PBEsol predicts that Ba2TiRuO6 (P4/mmm) (-1% biaxial strain in the (001) plane) has a D(E) averaged from about 0.2 eV below to about 0.2 eV above EF of 0.369 states/eV per atom, a spin polarization P close to the Fermi level of 11.06 %, an E_strain of 3.317 meV/atom and a mean biaxial stress (tension positive) of -3.841 GPa.

PET-OMat-S+D3(BJ) (machine-learned potential) gives trigonal tellurium (P3_121) (uniaxial strain ε = -1.5% along [1-100]) an atomic volume of 32.6 Å^3/atom. In the lab, unstrained Te (P3121) shows a volume of 33.99 Å³/atom (diffraction).

PBE predicts that NbTiCoSi2 (I-4m2) has a density of 5.820 g/cm³, a mean distance to the closest neighbouring atom of 2.453 Å, a lattice parameter a of 3.633 Å, a c-axis length of 11.06 Å and an average of the 16 shortest interatomic distances from the Nb site of 3.061 Å.

LDA gives orthorhombic nickel germanide (Pnma) a D(E) averaged from about 0.2 eV below to about 0.2 eV above EF of 0.327 states/eV per atom.

r²SCAN predicts that Cd3SeTe2 (P6_3mc) has a calculated Eg^dir of 0.838 eV.

r²SCAN predicts that MoAs (I41md) has a lowest q = 0 optical phonon frequency ν_opt (minus sign if imaginary) of 121.8 cm-1.

RPBE+D3 predicts that In5AlAs6 (P3m1) (under biaxial strain of -2.25% in the (0001) plane) has a calculated bandgap energy of 0.23 eV.

revTPSS predicts that InAlSb2 (Pmm2) has a D(E) averaged from about 0.2 eV below to about 0.2 eV above EF of 0.422 states/eV per atom and a mean Fermi speed of 9.587 10⁵ m/s.

PBE gives rhombohedral bismuth (R-3m) (at 3 GPa) a lattice parameter a of 4.519 Å, a c-axis length of 11.52 Å, a density of 10.22 g/cm³, a mean distance to the closest neighbouring atom of 3.084 Å, a shortest bond length from Bi to its first coordination sphere of 3.084 Å and a distance from bismuth to the furthest atom in its first coordination sphere of 3.084 Å. In experiments on Bi (rhombohedral, R-3m) at ambient pressure, a = 4.53, c = 11.8 Å and the density is 9.8 g/cm³ (298 K).

PBEsol gives TiWC (P3m1) a ρ0λ averaged over transport directions of 43.86 10⁻¹⁶ Ω m², a resistivity–mean free path product in the basal plane of 49.45 10⁻¹⁶ Ω m², a product of resistivity and electron mean free path along the c direction of 35.77 10⁻¹⁶ Ω m², a νH of 0.291, a longitudinal sound velocity vl (polycrystalline) of 6.215 km s⁻¹ and a polycrystalline transverse sound velocity of 3.377 km s⁻¹.

LDA predicts that ZrO2 (P42/nmc) (+3% biaxial strain in the (110) plane) has a calculated Eg^dir of 3.871 eV. Experimentally, ZrO2 (tetragonal, P42/nmc) has a smallest direct gap of 5.87 eV (film, nanostructure, 5 nm layers in Al2O3 nanolaminate, Al2O3 absorption subtracted, optical transmission and reflection).

PBEsol predicts that cubic sodium thioantimonate (uniaxial strain ε = -2% along [111]) has an E_strain of 0.340 meV/atom and a uniaxial stress (tension positive) of -0.263 GPa.